r2SCAN+rVV10 run on KS2F9 (P-1) finished: layer electron affinity = 3.79 eV, layer thickness between outermost nuclei = 8.49 Å, layer spacing in the crystal = 8.81 Å, shortest contact between layers = 2.77 Å
r2SCAN+rVV10 with HSE06 band edges run on chalcopyrite-ordered In0.5Ga0.5As, magnesium atom occupying an indium lattice site, under the most favorable growth conditions for the defect finished: formation energy with Fermi level in mid gap = 0.40 eV
DFT (r2SCAN) run on TlCuHfSe3 (010) (Cmcm), terminated by half a plane of Tl, with 2 Se beneath finished: surface energy = 0.19 J/m2
DFT (r2SCAN) run on NdRh3Si2 (110) (Imma), Si-terminated, with Rh beneath and, on the other side, Rh-terminated, with Nd beneath finished: mean surface energy = 2.07 J/m², mean tensile surface stress averaged over directions = 1.5 N/m
DFT (r2SCAN) run on SrNi4Sn2 (I4/mcm), dilute Au solute (remark: it replaces Ni) finished: heat of solution at saturation = 0.93 eV, change of volume = 9.7 Å³ per solute atom
hybrid DFT (HSE06) run on BeGeN2 (010) (Pna21), BeGeN2-terminated, with BeGeN2 beneath, from the bulk band edges finished: electron affinity = 1.85 eV
hybrid DFT (HSE06) run on AlF3 (Pm-3m), fluorine vacancy defect (remark: The perfect crystal gains by a distortion that a defect or a carrier set off in another calculation, so it is probably unstable at 0 K, and these numbers are for the undistorted form) finished: transition level above valence band (+1/0) = 7.08 eV, transition level below conduction band (+1/0) = 3.04 eV, transition level above valence band (0/-1) = 7.55 eV, transition level below conduction band (0/-1) = 2.56 eV
DFT (r2SCAN) run on MgZn2S3 (Imm2), (010) surface, ending in ZnS over MgS finished: outer atoms move out from slab middle (Zn) = -0.43 Å, outer atoms move out from slab middle (S) = 0.10 Å
DFT (r2SCAN) run on Ti3TaN (111) (Pm-3m), Ti3Ta-terminated, with N beneath and, on the other side, N-terminated, with Ti3Ta beneath finished: mean surface energy = 2.80 J/m², mean tensile surface stress averaged over directions = 0.2 N/m
DFT (r2SCAN) run on Ca3Al2O6 (001) (I4/mmm), O-terminated, with Ca beneath finished: surface energy = 1.01 J/m2
DFT (r2SCAN) run on MgRhTeO6 (10-10) (P-31c), terminated by TeO2 (out of RhTeO4), with RhO2 (out of RhTeO4) and Mg2O4 beneath finished: outer atoms move out from slab middle (O) = -0.27 Å, outer atoms move out from slab middle (Te) = -0.06 Å
r2SCAN+rVV10 with HSE06 band edges run on AlICl6 (P21), Ti on Al's site, in equilibrium with the phases into which the crystal would decompose finished: formation energy with Fermi level in mid gap = 1.40 eV
r2SCAN+U run on alpha-SrCr2O4, neutral chromium vacancy defect, in the chromium-rich limit, 4e position at fractional coordinates 0.25, 0.01, 0.5 finished: change of net moment = 4 μB
DFT (r2SCAN) run on Fe2NiSi (F-43m), (110) surface, ending in Fe2NiSi over Fe2NiSi finished: moment within spheres of topmost atoms (Ni) = 0.45 μB
DFT (r2SCAN) run on scheelite-type ZrGeO4 finished: volume = 10.5 Å³/atom [experiment: volume = 10.41 Å³/atom (diffraction)]
DD-RSH-CAM run on Sr2TeF2 (I4/mmm), nitrogen atom occupying a tellurium lattice site finished: transition level above valence band (+2/+1) = 0.42 eV, transition level below conduction band (+2/+1) = 3.47 eV, transition level above valence band (+1/-1) = 2.50 eV, transition level below conduction band (+1/-1) = 1.39 eV
hybrid DFT (HSE06) run on double perovskite Sr2TmSbO6 (001), O-terminated, with 2 Sr beneath, from the bulk band edges (remark: 4f levels left out) finished: electron affinity = -0.34 eV
hybrid DFT (HSE06) run on ordered Hf0.5Zr0.5O2 (Pc), pair made of an yttrium atom occupying a hafnium lattice site and an interstitial hydrogen atom, ordered alloy structure finished: binding energy (positive if they attract) (Y_Hf(0) + H_i(+1) → Y_Hf–H_i(+1)) = 0.07 eV, binding energy (positive if they attract) (Y_Hf(-1) + H_i(+1) → Y_Hf–H_i(0)) = 0.24 eV, binding energy (positive if they attract) (Y_Hf(-1) + H_i(-1) → Y_Hf–H_i(-2)) = 0.22 eV
hybrid DFT (HSE06) run on AgHgPS4 (10-1) (Pc), S-terminated, with AgHgP beneath, from the bulk band edges finished: ionization potential = 6.94 eV
r2SCAN+rVV10 run on C4H6O7Sr (P21), (100) surface, ending in O over half a plane of H and H finished: surface energy = 0.37 J/m2
DFT (r2SCAN) run on Ho3Pt2Ga9 (Immm), neutral holmium vacancy defect, 4i site at (0, 0, 0.32), Ho-rich conditions finished: formation energy = 3.20 eV
r2SCAN+U run on Dy2Co(SO4)2(TeO3)2 (001) (P-1), Dy-terminated, with O beneath, from the bulk band edges (remark: 4f levels left out) finished: electron affinity = 3.33 eV
DFT (r2SCAN) run on In2TeO6 (P321), neutral indium vacancy defect, Wyckoff 3f, x = 0.71, y = 0, z = 0.5, indium-rich growth conditions finished: unrelaxed formation energy = 11.09 eV, change of net moment = 1 μB
hybrid DFT (HSE06) run on monoclinic HfO2, pair made of a barium atom occupying a hafnium lattice site and a barium atom occupying a hafnium lattice site (remark: Ba_Hf–Ba_Hf(-2) has rearranged away from the named sites; the host may rearrange around Ba_Hf(0)) finished: binding energy (positive if they attract) (Ba_Hf(-2) + Ba_Hf(0) → Ba_Hf–Ba_Hf(-2)) = 1.34 eV